## GaAlP2O8 (C2, #5)
r²SCAN results
modulus of rigidity: 27.3 GPa
Young's modulus of elasticity: 51 GPa

## KNaB2S4 (P-1)
r²SCAN results
mass per unit volume: 2.12 g/cm^3
energy relative to competing phases: 74 meV atom⁻¹
cohesive energy per atom: 4.16 eV per atom

## WLu2O5 (C2/m, #12)
r²SCAN results
enthalpy of formation: -3.21 eV per atom

## VBi2O5 (I4mm, #107)
r²SCAN+rVV10 results
energy of the lowest non-ferromagnetic order relative to the ferromagnetic state: -30.9 meV per magnetic atom

## Zn3TlPTe3 (R3m, #160)
HSE results
calculated E_g^dir: 0.87 eV

## AlPtNi (P-3m1, #164)
GGA-PBE results
calculated VBM–CBM gap: 0.00 eV

## CaZrB2O6 (R-3c, #167)
r²SCAN results
magnetic moment per atom: 0.00 μB per atom

## ScFeO3 (R3m, #160)
r²SCAN+U+rVV10 results
mass per unit volume: 4.40 g/cm^3
energy relative to competing phases: 54 meV atom⁻¹

## CdBa5Ge3 (P63/mcm, #193)
r²SCAN results
site magnetic moment (max.): 0.16 μ_B
μ_0M: 0.03 T
modulus of the electron spin polarization P(E_F): 26 %
energy of the lowest non-ferromagnetic order relative to the ferromagnetic state: 2 meV per magnetic atom

## Cu3Si (I4/mmm, #139)
r²SCAN results
bulk modulus B_0: 164 GPa

## NaB2AsO6 (P-31c)
r²SCAN results
calculated E_g^dir: 4.37 eV

## demicheleite-(I) (BiSI)
HSE results
calculated VBM–CBM gap: 2.51 eV
experiment: band gap = 1.51 eV (powder, diffuse reflectance)